{"compound": "Au3AgIn", "space_group": "P3m1, trigonal", "method": "LDA", "lattice constant a [Å]": 4.476, "lattice constant c [Å]": 5.557}
{"compound": "CdI2-type GeI2", "space_group": "P-3m1, trigonal", "system": "two-dimensional (2D) nanosheet, 4 layers", "lab value": "bulk GeI2 (P-3m1): band gap 2.59 eV (optical measurement)", "method": "PBE0@PBE", "calculated band gap [eV]": 3.32}
{"compound": "Zn3SeTe2", "space_group": "P3m1, trigonal", "system": "neutral Se-on-Te antisite defect (Se(Te)) (site 1 of 2), 24-atom cell", "method": "GGA-PBE", "calculated widest gap near the Fermi level [eV]": 0.546, "calculated gap between filled and empty levels [eV]": 0.546}
{"compound": "SrCd2Sb2", "system": "thin film exposing the (11-20) face, about 9 Å thick, with P for the outermost Sb", "method": "PBE+D3(BJ)", "electron affinity [eV]": 3.16}
{"compound": "MgPtHgSi", "space_group": "P63mc", "system": "Zn substituting for Hg, 1 in 8", "method": "PET-OMAD-S (machine-learned potential)", "substitution energy [eV]": -0.39}
{"compound": "Co3AlFe2", "space_group": "P-3m1, trigonal", "method": "LDA", "remark": "doubtful: it includes the strain energy of another functional's geometry", "energy of mixing from CoAl and CoFe in the Pm-3m structure [meV/atom]": -12.63}
{"compound": "Cd2Mn3Te5(11-20) slab", "space_group": "R3m, rhombohedral", "system": "9.0 Å film", "method": "GGA-PBE", "remark": "not the ground state", "largest spin moment on one atom [μB]": 4.610}
{"compound": "MoGeSi", "space_group": "I4mm", "system": "(110) surface, 4.6 Å film", "method": "optB88-vdW", "remark": "doubtful: it includes the strain energy of another functional's geometry", "surface energy [J/m2]": 1.87}